We ran PBEsol on TiWO5 (I4mm, No. 107) and found that its volume is 17.4 A^3/atom.
We ran PBE on Ag2Cu3InSn2 (Pm, No. 6) (uniaxial [010] strain of +1%) and found that its N(E) within ~0.2 eV of E_F is 0.316 states/eV per atom, its total energy per atom referenced to zero strain is 0.303 meV/atom and its applied uniaxial stress (σ > 0 for tension) is 0.536 GPa.
We ran r2SCAN on LaTiAl2O6 (R32, No. 155) and found that its net magnetic moment μ is 0.10 μB/atom.
When V2MnCoBi2 (R3m, No. 160) (at the lattice parameters of V2MnCoSb2) is calculated with PBE, the computed E_g is 0.21 eV.
When Ni4GeSi3 (R3) (+2.4% biaxial strain in the (0001) plane, other dimensions held) is calculated with rVV10, the N(E) within ~0.2 eV of E_F is 0.381 states/eV per atom.
When GaAlO3 (Cm, No. 8) (uniaxial [100] strain of +4.5%) is calculated with PBE, the maximum distance from Al to its first-shell neighbors is 2.076 Å and the strain averaged over the two transverse directions is -1.224 %.
When FeNi2TeO6 (R3) is calculated with r2SCAN, the maximum site-projected spin moment is 3.960 μB.
When GeSi3 (Pmm2) is calculated with GFN1-xTB (tight binding) (remark: doubtful: the gap is so narrow that the bands may be inverted), the electron effective mass is 0.33 m_0.
When GdLaPd4 (F-43m, No. 216) is calculated with PET-OMat-S (machine-learned potential), the volume is 19.8 A^3/atom.
When Ga4Sb3Bi (Cc, No. 9) is calculated with PBE0 (remark: doubtful: it includes the strain energy of another functional's geometry), the energy relative to the Pm ordering is -3.896 meV/atom.
We ran PBEsol on Fe3Sn (P6_3/mmc, No. 194) (ferromagnetic) and found that its net magnetic moment μ is 1.68 μB/atom. Measurements on Fe3Sn (P63/mmc) find a saturation moment per atom of 1.7 μB (single crystal, 2 K, SQUID magnetometry).
When K2NiF4-type Sr2ZrO4 (+0.8% isotropic strain within the (001) plane) is calculated with revTPSS, the computed E_g is 3.18 eV.
We ran r2SCAN on beta-tridymite SiO2 (uniaxial [11-20] strain of +1.2%) (remark: doubtful) and found that its hole conductivity effective mass (directional harmonic mean) is 1.639 m_0.
When ThZn4C4 (I4/m, No. 87) is calculated with PBEsol, the N(E) within ~0.2 eV of E_F is 0.760 states/eV per atom.
When Mo3IrO8 (R-3, No. 148) is calculated with LDA, the N(E) within ~0.4 eV of E_F is 0.599 states/eV per atom, the spin polarization around the Fermi energy is 19.25 % and the maximum site-projected spin moment is 0.976 μB.
We ran WC on NiAl3 (R-3m, No. 166) (uniaxial [0001] strain of +0.75%) and found that its N(E) within ~0.2 eV of E_F is 0.330 states/eV per atom and its average Fermi velocity is 6.603 10⁵ m/s.
When Hf2SnGeO8 (Cmmm, No. 65) (+0.5% isotropic strain within the (001) plane) is calculated with PBEsol, the lowest Γ-point phonon frequency excluding acoustic modes (imaginary reported as negative) is 84.86 cm-1, the average ε_∞ is 4.616 and the directionally averaged long-wavelength refractive index is 2.148.
When BaPbHf2O6 (Pmm2) is calculated with MACE-MPA-0 (machine-learned potential), the G_VRH is 79.09 GPa, the isotropic Young's modulus in the Voigt–Reuss–Hill (VRH) scheme is 202.4 GPa, the polycrystalline Poisson's ratio ν (Hill average) is 0.279, the speed of sound (longitudinal, polycrystalline) is 5.366 km s⁻¹, the speed of sound (shear waves, polycrystal) is 2.969 km s⁻¹ and the Debye temperature from elastic constants is 401.5 K.
When LiCuO2 (C2/m, No. 12) is calculated with PBE, the computed E_g is 0.36 eV.
We ran optB88-vdW on ordered Ta0.5Nb0.5Ru (P4/mmm, No. 123) (-1.6% isotropic strain within the (001) plane) and found that its N(E) within ~0.2 eV of E_F is 0.846 states/eV per atom, its average Fermi velocity is 4.080 10⁵ m/s and its avg. in-plane stress (+ = tension) is -4.820 GPa.
We ran PET-OMat-S (machine-learned potential) on TiO2 (P4_2/nmc, No. 137) and found that its lowest Γ-point phonon frequency excluding acoustic modes (imaginary reported as negative) is -60.48 cm-1.
When ordered Cs0.5K0.5F (R-3m, No. 166) is calculated with LDA, the computed E_g is 5.87 eV.
We ran PBEsol on Co3Cu2 (P-3m1, No. 164) (uniaxial [0001] strain of +1.2%) and found that its a-axis lattice constant is 2.465 Å, its unit-cell parameter c is 20.52 Å, its density is 9.348 g/cc, its mean distance to the closest neighbouring atom is 2.439 Å, its shortest bond length from Co to its first coordination sphere is 2.415 Å and its maximum distance from Co to its first-shell neighbors is 2.545 Å.
When L10-ordered GaMn is calculated with r2SCAN+rVV10 (remark: not the ground state; doubtful: it relaxed to a cell whose proportions differ from the given one's by over 8%), the volume is 14.6 A^3/atom.
We ran SevenNet-l3i5 (machine-learned potential) on Cr2WMoN4 (P3m1, No. 156) (-1% isotropic strain within the (0001) plane) and found that its volume is 9.2 A^3/atom.
We ran CHGNet 0.3.0 (machine-learned potential) on Ru and found that its volume is 14.0 A^3/atom. Measurements on Ru (P63/mmc) find a volume of 13.55 Å³/atom (diffraction).
When YCl (R-3m) is calculated with LDA, the volume is 25.7 A^3/atom.
When GaB2As3 (P3m1, No. 156) (at the lattice parameters of AlB2As3) is calculated with r2SCAN, the bulk elastic modulus is 104 GPa.
When Sr3HfSn2O9 (Cmmm, No. 65) is calculated with r2SCAN, the volume is 13.6 A^3/atom.
We ran PET-OMat-S (machine-learned potential) on PbLaNi2S6 (Fm-3m, No. 225) and found that its lowest Γ-point phonon frequency excluding acoustic modes (imaginary reported as negative) is -148.8 cm-1.
When Ge2Y2Te5 (P-3m1, No. 164) (+1.5% isotropic strain within the (0001) plane) is calculated with rVV10, the total energy per atom referenced to zero strain is 3.128 meV/atom and the avg. in-plane stress (+ = tension) is 1.020 GPa.
We ran PET-OMat-S (machine-learned potential) on HfWN2 (P-6, No. 174) and found that its formation energy from the elements is -1.01 eV per atom.